DFT results

When PbCdTe2 (space group P63mc) is calculated with rVV10, the computed lowest direct bandgap is 0.949 eV.

We ran revTPSS on a SnPbSSe(112̄0) slab (space group R3m, no. 160) (6.3-Å-thick slab) and found that its computed lowest direct bandgap is 0.714 eV.

We ran r2SCAN+D3(BJ) on B1 CsCl and found that its computed lowest direct bandgap is 5.596 eV. Measurements on CsCl (CsCl type, Pm-3m) find a band gap of 8.3 eV (mostly low-temperature values).

When an ordered Hg₀.₅Mg₀.₅Te(112̄0) slab (space group R3m, no. 160) (4.6-Å-thick slab) is calculated with DFT (PBEsol), the computed lowest direct bandgap is 1.948 eV.

When a BC8 Si(001) slab (6.7 Å thick hydrogen-passivated film) is calculated with r2SCAN meta-GGA, the computed lowest direct bandgap is 1.434 eV. When bulk Si (Ia-3) is measured, the band gap is 0.03 eV (far-infrared transmission).

When hexagonal GaTe is calculated with r2SCAN+D3(BJ), the computed lowest direct bandgap is 1.011 eV. In experiments on GaTe (P63/mmc), the smallest direct gap is 1.45 eV (film, optical transmission).

When AgLaO₂ (space group P6₃/mmc, no. 194) is calculated with DFT (PBE), the computed lowest direct bandgap is 2.944 eV.

When ZrWN2O2 (space group Pc) is calculated with DFT (PBE), the computed lowest direct bandgap is 1.334 eV.